formula  space group  case  functional  result  experiment
ordered Sc0.5In0.5N  R-3m, #166  -  PBEsol  lowest zone-center optical phonon frequency (negative if imaginary) 133.2 cm^-1; mean clamped-ion dielectric constant 9.093  -
In1 S2 Se2 Ta1  Pm, #6  +1% biaxial strain in the (100) plane  PET-MAD-S 1.6+D3(BJ) (machine-learned potential)  lowest zone-center optical phonon frequency (negative if imaginary) -55.23 cm^-1  -
Cd5 S1 Se5 Zn1  Pm, #6  -  SevenNet-l3i5 (machine-learned potential)  lowest zone-center optical phonon frequency (negative if imaginary) 31.33 cm^-1  -
ordered Hg0.25Mg0.75S0.5Se0.5  Pmm2, #25  -  PBEsol  lowest zone-center optical phonon frequency (negative if imaginary) 30.21 cm^-1  -
Co1 Fe1 Ni6  Fm-3m, #225  -  MEAM (force field)  lowest zone-center optical phonon frequency (negative if imaginary) 141.3 cm^-1  -
L10 NiCo  P4/mmm  -  CHGNet 0.3.0 (machine-learned potential)  lowest zone-center optical phonon frequency (negative if imaginary) 156.4 cm^-1  -
B2NP  P3m1  -  PET-OMat-S (machine-learned potential)  lowest zone-center optical phonon frequency (negative if imaginary) 269.0 cm^-1  -
Hf1 Mo1 O5  C2/m, #12  -2.4% uniaxial strain along [100]  PET-OMat-S (machine-learned potential)  lowest zone-center optical phonon frequency (negative if imaginary) 27.91 cm^-1  -
Ni2 Ru1 Si6  P-3m1, #164  -  PET-OMat-S (machine-learned potential)  lowest zone-center optical phonon frequency (negative if imaginary) 65.52 cm^-1  -
ordered MnS0.5Se0.5  R-3m, #166  -  PBEsol  lowest zone-center optical phonon frequency (negative if imaginary) 90.16 cm^-1  -
pyrite-type PtP2  -  +1.5% biaxial strain in the (001) plane  PBEsol  lowest zone-center optical phonon frequency (negative if imaginary) 122.3 cm^-1; mean clamped-ion dielectric constant 19.51; long-wavelength index of refraction (isotropic average) 4.417  -
rhombohedral SbI3  R-3, #148  +3% biaxial strain in the (0001) plane  PBE+D3(BJ)  lowest zone-center optical phonon frequency (negative if imaginary) 35.24 cm^-1; mean clamped-ion dielectric constant 7.271; long-wavelength index of refraction (isotropic average) 2.697  unstrained SbI3 (R-3): electronic permittivity = 5.3 (in the basal plane), refractive index = 2.78 (at 589 nm, 298 K)